First-principles data

1. trigonal Ga2SrH2 (space group P-3m1): HSE06 electronic DOS in a window of about ±0.2 eV centered on the Fermi energy 0.025 states/eV per atom
2. Li2ZnIn2Se4S (space group Cm): PET-OMat-S+D3(BJ) (machine-learned potential) formation energy -0.9 eV/atom
3. Sr2PdH4 (space group I4/mmm), on the lattice of Ca2PdH4: HSE06 minimum optical phonon frequency ω_min at the Γ point (imaginary modes negative) 115.0 1/cm
4. orthorhombic CrSi2 (chromium disilicide) (space group Fddd), biaxially strained by +1% in the (001) plane: HSE06 volume per atom 12 Å³ per atom [experimental value: unstrained CrSi2 (P6422): volume 12.02 Å³/atom (diffraction)]
5. Na2MgC2O6 (space group R-3m): PBEsol (remark: without LO-TO splitting) highest phonon wavenumber at q = 0 (without LO–TO splitting) 1465 1/cm
6. rhombohedral Zn3PbSTe3 (space group R3m): MACE-MPA-0 (machine-learned potential) minimum optical phonon frequency ω_min at the Γ point (imaginary modes negative) 11.55 1/cm
7. tetragonal FeHf4 (space group I4/m), under an applied pressure of 6 GPa: PBEsol electronic DOS in a window of about ±0.2 eV centered on the Fermi energy 1.034 states/eV per atom, spin polarization ratio near the Fermi energy 4.33 %, maximum local spin moment 0.315 μ_B
8. rhombohedral HgS (mercury sulfide) (space group R3m): PET-MAD-S 1.6 (machine-learned potential) volume per atom 26 Å³ per atom [experimental value: HgS (F-43m): volume 25.05 Å³/atom (diffraction)]
9. tetragonal WNb4 (space group I4/m), biaxially strained by -0.75% in the (001) plane: PBEsol minimum optical phonon frequency ω_min at the Γ point (imaginary modes negative) 147.9 1/cm
10. TeO3 (space group R-3c): WC formation energy -0.9 eV/atom [experimental value: formation enthalpy -83.6 kcal/mol]
11. tetragonal AlB2P2As (space group I-4m2): revM11 calculated lowest direct bandgap 6.221 eV
12. tetragonal ordered Cs0.5Na0.5MgSb0.25As0.75 (space group I4mm): PET-MAD-S 1.6 (machine-learned potential) GH 12.90 GPa, Young's modulus (Voigt–Reuss–Hill average) 32.40 GPa, highest Γ-point phonon frequency of the simulation cell 338.3 1/cm, energy of mixing ΔE_mix (reference states: CsNaMg2Sb2 and CsNaMg2As2, both in space group P4mm) -3.947 meV/atom, Hill-averaged Poisson ratio 0.256